Simulation summary

- α-Sm$_{2}$S$_{3}$: r2SCAN meta-GGA formation energy per atom -2.40 eV atom⁻¹ [measured: Sm2S3 (phase not stated): formation enthalpy -1058 kJ/mol, or -2.193 eV/atom (298.15 K)]
- Mn$_{2}$N (Cmcm): r2SCAN meta-GGA formation energy per atom -0.43 eV atom⁻¹
- cuprostibite (Cu$_{2}$Sb): rev-vdW-DF2 formation energy per atom 0.03 eV atom⁻¹ [measured: formation enthalpy -12 kJ/mol, or -0.04 eV/atom (thermochemical compilation)]
- VSmO$_{3}$ (P2$_{1}$/c): r2SCAN+U formation energy per atom -3.26 eV atom⁻¹